Calculated properties

1. In3AlO6 (space group R3): RPBE electron effective mass m* 0.20 m_e
2. ordered Ga0.5In0.5As0.5Sb0.5 (space group R3m, no. 160), uniaxially strained by +3% along [0001]: PBEsol+D3(BJ) volume 27.9 Å³/atom
3. BaAg2GeS4 (space group I-42m, no. 121), (001) in-plane biaxial strain of +3%, no out-of-plane cell relaxation: HSE06@PBE calculated energy band gap 1.40 eV; vs expt.: unstrained BaAg2GeS4 (I-42m): band gap 2.02 eV (powder, UV-Vis-NIR diffuse reflectance)
4. rock-salt SnSe (space group Fm-3m): PET-MAD-S 1.6 (machine-learned potential) volume 27.4 Å³/atom; vs expt.: volume 27.27 Å³/atom (diffraction)
5. ordered AlP0.5As0.5 (space group P3m1, no. 156), uniaxially strained by +3% along [0001]: DFT-LDA volume 21.5 Å³/atom
6. YGaAlN3 (space group P3m1, no. 156): PET-OMat-S (machine-learned potential) volume 13.5 Å³/atom
7. Pt6SiGe2 (space group P-6, no. 174): PET-OMat-S (machine-learned potential) heat of formation -0.44 eV atom⁻¹
8. Ga5AlSb6 (space group P3m1, no. 156), P = 1.5 GPa: DFT (PBE) directionally averaged hole effective mass (harmonic mean) 0.054 m_e
9. Rb2SnO2 (space group P212121, no. 19): DFT (PBE) a 5.896 Å, lattice constant b 7.647 Å, cell parameter along the c axis 11.48 Å, volumetric mass density 4.128 g/cc, mean nearest-neighbor separation 2.379 Å, minimum first-shell distance around Sn 2.029 Å; vs expt.: a = 5.761, b = 7.493, c = 11.167 Å (diffraction, on the paper's own axes)
10. Si5C3Ge2 (space group I-4m2), +1.2% uniaxial strain along [001]: DFT (PBEsol) mean ε_trans -0.439 %
11. YVB4 (space group Pmmm, no. 47), at the lattice parameters of YNbB4: DFT (PBEsol) average DOS within approximately ±0.2 eV of the Fermi level 0.296 states/eV per atom
12. Pt7Au (space group Fm-3m): GFN1-xTB (tight binding) lowest optical phonon frequency at Γ (imaginary shown as negative) 76.97 cm-1
13. NbW2Mo (space group P2/m): SevenNet-0 (machine-learned potential) incompressibility 262 GPa
14. AlB3N2As2 (space group R3m, no. 160): GFN1-xTB (tight binding) volume 11.0 Å³/atom
15. half-Heusler MgAuSn (space group F-43m, no. 216), P = 6 GPa: PBE+D3(BJ) average DOS within approximately ±0.2 eV of the Fermi level 0.310 states/eV per atom, Fermi velocity averaged over the Fermi surface 11.04 10⁵ m/s
16. In5AlN6 (space group P31m): WC volume 14.8 Å³/atom
17. NbNi3 (space group Pm-3m): MACE-MPA-0 (machine-learned potential) longitudinal sound velocity vl (polycrystalline) 5.812 km/s, vt (polycrystal) 2.908 km/s, Debye temperature from elastic wave velocities 417.2 K
18. Si4GeC3 (space group P-43m, no. 215), (110) in-plane biaxial strain of -3%, no out-of-plane cell relaxation: DFT (PBE) average DOS within approximately ±0.2 eV of the Fermi level 0.128 states/eV per atom, ⟨σ∥⟩ (tension positive) -13.04 GPa
19. MoS2, sheet, +0.75% uniaxial strain along a shortest lattice vector: revPBE electron affinity χ 4.30 eV
20. sodium bismuth sulfide (NaBiS2) (space group Fddd, no. 70): DFT (PBEsol) volume 22.9 Å³/atom
21. ordered Ta0.5Nb0.5MoCo4 (space group P3m1, no. 156): RPBE (remark: doubtful: it includes the strain energy of another functional's geometry) heat of formation -0.03 eV atom⁻¹
22. PbSi2Ge3 (space group Cm, no. 8): DFT (PBEsol) volumetric mass density 5.492 g/cc, mean nearest-neighbor separation 2.444 Å, a 17.96 Å, lattice constant b 4.054 Å, cell parameter along the c axis 8.225 Å, angle between the a and c axes of the conventional cell 103.6 deg
23. ordered Ta0.5Nb0.5SbO5 (space group Pm, no. 6): PET-OMAD-S (machine-learned potential) volume 13.8 Å³/atom
24. cubic zirconium dioxide (space group Fm-3m, no. 225): DFT (PBE) a 5.102 Å, volumetric mass density 6.163 g/cc, mean nearest-neighbor separation 2.209 Å, smallest separation between any zirconium atom and another atom 2.209 Å; vs expt.: a = 5.065 Å (cubic), density 5.89 g/cm³ (cubic, single crystal, synthetic gem cubic zirconia)
25. NbW3Se6Te2, freestanding sheet: DFT (PBEsol) average DOS within approximately ±0.2 eV of the Fermi level 0.517 states/eV per atom
26. CsBiF4 (space group R-3m), +0.75% shear strain between [0001] and [1-100]: r2SCAN meta-GGA ΔE vs. the undeformed cell 0.076 meV atom⁻¹, shear component of the stress tensor 0.150 GPa
27. CuC2N2Te2 (space group C2/m, no. 12): DFT-LDA lowest optical phonon frequency at Γ (imaginary shown as negative) -87.00 cm-1
28. TaTi2VSi4 (space group Pmm2), at 8 GPa: DFT (PBEsol) maximum first-shell bond length around silicon 2.845 Å, ΔV/V -4.576 %
29. Ir2B3 (space group C2/m, no. 12): RPBE average DOS within approximately ±0.2 eV of the Fermi level 0.308 states/eV per atom
30. ordered Si0.5Sn0.5 (space group R-3m, no. 166): PET-OMAD-S (machine-learned potential) volume 26.9 Å³/atom
31. Th2N2Se (space group I4/mmm, no. 139): DFT (PBEsol) elastic modulus C13 39.55 GPa, elastic modulus C33 124.9 GPa, elastic modulus C44 4.50 GPa, Poisson's ratio (Voigt–Reuss–Hill average) 0.354
32. chloromagnesite (magnesium chloride): LDA+SOC (remark: doubtful) directionally averaged hole effective mass (harmonic mean) 1.158 m_e